Formula; Space group; System; experiment; Theory; Remark; Result
lithium manganese cobalt phosphide Li2MnCoP2; P-4m2; (001) plane strained biaxially by -1%; -; DFT (PBE); without LO-TO splitting; top zone-centre optical mode 418 cm^-1
RuSi; R-3m; -; -; LAK; -; "DOS near EF (about ±0.2 eV) 0.482 states/eV per atom; average vF 6.845 10⁵ m/s"
In2PBi; R3m; -; -; LAK; -; formation enthalpy -0.20 eV/atom
Nb3MoCo12 intermetallic; P4/mmm; (001) plane strained biaxially by +2%; -; DFT (PBE); -; "DOS near EF (about ±0.4 eV) 1.063 states/eV per atom; elastic strain energy 10.71 meV per atom; average in-plane normal stress (+ tensile, − compressive) 7.152 GPa"
BiSbSe3; R3m; -; -; MACE-MPA-0+D3(BJ) (machine-learned potential); without LO-TO splitting; top zone-centre optical mode 202 cm^-1
BaFLiTe; P4/nmm; -; -; DFT (PBEsol); -; "elastic stiffness constant C13 29.65 GPa; elastic stiffness constant C33 44.10 GPa; elastic stiffness constant C44 29.94 GPa; Poisson's ratio (Hill) 0.256; polycrystalline longitudinal elastic wave velocity vl 3.684 km/s; transverse elastic wave velocity in the polycrystal 2.110 km/s"
BiSbSe2Te; R3m; -; BiSbSe2Te (tetradymite solid solution, R-3m): band gap 0.3 eV (77 K, scanning tunneling spectroscopy); GW (G₀W₀@PBEsol); -; computed band gap Eg 0.57 eV
Ge5Si; P-3m1; -; -; DFT (PBEsol); -; Debye temperature from elastic constants 384.0 K
NbW6MoPt4 intermetallic; Pm; (010) plane strained biaxially by -1%; -; DFT (PBEsol); -; "lattice parameter a 4.692 Å; lattice parameter b 4.512 Å; lattice constant c 8.717 Å; mass per unit volume 18.65 g/cm3; average nearest-neighbour interatomic distance 2.658 Å; minimum first-shell coordination distance d_min of Pt 2.617 Å"
HfMn6Sn6 intermetallic; P6/mmm; +1.5% strain along [0001], no Poisson relaxation; -; DFT (PBEsol); -; "average nearest-neighbour interatomic distance 2.709 Å; minimum first-shell coordination distance d_min of Mn 2.658 Å; maximum distance from Mn to its first-shell neighbors 2.752 Å"
BiScSe2Te; -; 2D form; -; HSE06+D3(BJ); doubtful; E_vac − E_CBM 3.90 eV
C2GeTa; P3m1; P3m1 ordering, 25% unlike pairs; -; DFT (r2SCAN); -; "DOS near EF (about ±0.4 eV) 0.199 states/eV per atom; energy difference ΔE with respect to the P63mc ordered configuration -96.68 meV per atom"
Fe3Sn intermetallic; P6_3/mmc; non-spin-polarized; -; WC; -; DOS near EF (about ±0.2 eV) 2.946 states/eV per atom
Li2CrSe2; P-4m2; -; -; WC; -; computed band gap Eg 0.00 eV
MnVAs2Br2; Pm; at 1.5 GPa; -; DFT-LDA; -; "DOS near EF (about ±0.2 eV) 0.827 states/eV per atom; spin polarization near EF -23.52 %; largest local spin magnetic moment μ_spin 2.283 μ_B"
CdSSeZn; P3m1; uniaxial strain ε = -2.4% along [0001]; -; DFT (r2SCAN); -; V/N 23.7 Å^3/atom
ZrSnSe4; P2/m; +1.5% biaxial strain in the (100) plane; -; PBE+D3(BJ); -; "lattice parameter a 5.898 Å; lattice parameter b 3.826 Å; lattice constant c 6.811 Å; mass per unit volume 5.686 g/cm3; average nearest-neighbour interatomic distance 2.708 Å; minimum first-shell coordination distance d_min of Se 2.694 Å"
HfTi2N3; Immm; -1.2% uniaxial strain along [100]; -; DFT (PBE); -; "maximum distance from Ti to its first-shell neighbors 2.204 Å; mean lateral strain ε_lat 0.289 %"
MgO6Si2Zn; R3; (10-10) plane strained biaxially by +1%; -; DFT (PBEsol); -; "elastic strain energy 1.931 meV per atom; average in-plane normal stress (+ tensile, − compressive) 3.764 GPa"
niobium nitride Nb3N2; R-3m; under biaxial strain of +3% in the (0001) plane, other dimensions fixed; -; DFT (PBE); -; "DOS near EF (about ±0.2 eV) 0.519 states/eV per atom; elastic strain energy 38.24 meV per atom; average in-plane normal stress (+ tensile, − compressive) 15.40 GPa"
BiSbSTe2; Pm; -; -; PBEsol+D3; -; computed minimum direct energy gap 0.229 eV
cubic HfO3Pb; -; -; -; MACE-MPA-0 (machine-learned potential); without LO-TO splitting; top zone-centre optical mode 529 cm^-1
Ru2Co3Ni3 intermetallic; P4mm; -; -; DFT (PBE); -; "mass per unit volume 9.807 g/cm3; average nearest-neighbour interatomic distance 2.537 Å; lattice parameter a 3.603 Å; lattice constant c 7.238 Å; average of the 12 shortest interatomic distances from the Ru site 2.552 Å"
scandium copper indium oxide ScCu2InO4; C2/m; uniaxial strain ε = +1.5% along [001]; -; PBE+D2; doubtful; directional harmonic mean hole mass ⟨1/mh*⟩⁻¹ 3.642 m₀